formula	symmetry	system	functional	calculated band gap [eV]	lab value
In$_{2}$SeSi	I-42d, tetragonal	-	HSE06 hybrid DFT	1.06	-
chalcopyrite ZnSiP2	I-42d	-	HSE06 hybrid DFT	2.00	band gap 2.07 eV (chalcopyrite, pseudodirect)
Pb3Zn3V2TeO14	P321	-	HSE06 hybrid DFT	4.31	band gap 3.68 eV (trigonal)
Y5Al3	P63/mcm	-	r2SCAN meta-GGA	0.00	-
In$_{15}$RhS$_{16}$Te$_{8}$	Cm, monoclinic	non-spin-polarized	HSEsol	1.57	-
BaKO$_{4}$P	Pnma, orthorhombic	-	HSE06 hybrid DFT	6.91	-
BCl$_{15}$Li$_{2}$Zr$_{6}$	I4/mmm, tetragonal	-	HSE06 hybrid DFT	1.73	-
Al$_{2}$Ba$_{3}$P$_{4}$	Pnma, orthorhombic	-	HSE06 hybrid DFT	2.00	-
ClO$_{2}$SbZn	P2$_{1}$/m, monoclinic	-	HSE06 hybrid DFT	3.90	-
Lu3SbO7	Cmcm	-	HSE06 hybrid DFT	4.63	-
Hf$_{2}$N$_{4}$Zr	Cmcm, orthorhombic	-	r2SCANh	0.78	-
GeHfTe$_{4}$	Cmc2$_{1}$, orthorhombic	-	HSE06 hybrid DFT	0.63	optical gap 0.6 eV (assuming an indirect gap, at room temperature, from a Tauc plot of absorption)